[DFT-r2SCAN] La3Pd4H12 [Im-3m]: shear modulus = 32 GPa, Young's modulus = 86 GPa
[DFT-r2SCAN] Ti4WGe5Sb5 [No. 129]: shear modulus = 88 GPa, Young's modulus = 211 GPa
[DFT-r2SCAN] Pd4Pt4Bi [No. 139]: shear modulus = 46 GPa, Young's modulus = 127 GPa
[DFT-r2SCAN] CaAl3 [P21/m], no spin: shear modulus = 38.4 GPa, Young's modulus = 93.7 GPa
[DFT-r2SCAN] NiCu2Be3 [No. 164]: shear modulus = 80 GPa, Young's modulus = 208 GPa
[DFT-r2SCAN] Mn2FeAl [No. 44]: shear modulus = 77 GPa, Young's modulus = 186 GPa
[r²SCAN+rVV10] Nb2Se9 [No. 2]: shear modulus = 12 GPa, Young's modulus = 30 GPa
[DFT-r2SCAN] GaTi2CO2 [No. 166]: shear modulus = 96 GPa, Young's modulus = 225 GPa
[DFT-r2SCAN] Fe7Co2 [No. 164]: shear modulus = 99 GPa, Young's modulus = 255 GPa
[DFT-r2SCAN] ErPt2 [No. 227]: shear modulus = 82 GPa, Young's modulus = 214 GPa
[DFT-r2SCAN] YNi3 [No. 115]: shear modulus = 49 GPa, Young's modulus = 131 GPa
[DFT-r2SCAN] MoNi4Cu2Pb [No. 119]: shear modulus = 35 GPa, Young's modulus = 95 GPa
[r²SCAN+rVV10] CsKIn2F6 [P21/m]: shear modulus = 14 GPa, Young's modulus = 36 GPa
[r²SCAN+rVV10] CdBe3Se4 [No. 33]: shear modulus = 40 GPa, Young's modulus = 101 GPa
[r²SCAN+rVV10] KZr2In3 [I4/mmm]: shear modulus = 7 GPa, Young's modulus = 20 GPa
[r²SCAN+rVV10] SrLuGa3S7 [No. 159]: shear modulus = 26 GPa, Young's modulus = 67 GPa
[DFT-r2SCAN] BaLaHf2N4 [No. 129]: shear modulus = 37 GPa, Young's modulus = 100 GPa
[DFT-r2SCAN] ZnBe2Se3 [No. 9]: shear modulus = 46 GPa, Young's modulus = 114 GPa
[DFT-r2SCAN] ordered In0.5Ga0.25Al0.25As [No. 17]: shear modulus = 37 GPa, Young's modulus = 93 GPa
[DFT-r2SCAN] iron monosilicide (FeSi) [No. 62]: shear modulus = 95 GPa, Young's modulus = 237 GPa [experiment: FeSi (P213): shear modulus 116.5 GPa (ultrasonic interferometry with synchrotron X-rays), Young's modulus 310 GPa]
[r²SCAN+rVV10] AgAlP2S6 [No. 4]: shear modulus = 19 GPa, Young's modulus = 48 GPa
[DFT-r2SCAN] MgNb2O4 [No. 58]: shear modulus = 123 GPa, Young's modulus = 301 GPa
[DFT-r2SCAN] CaSnTeO6 [No. 149]: shear modulus = 55 GPa, Young's modulus = 141 GPa
[r²SCAN+rVV10] RbZnHTe [No. 11]: shear modulus = 8 GPa, Young's modulus = 21 GPa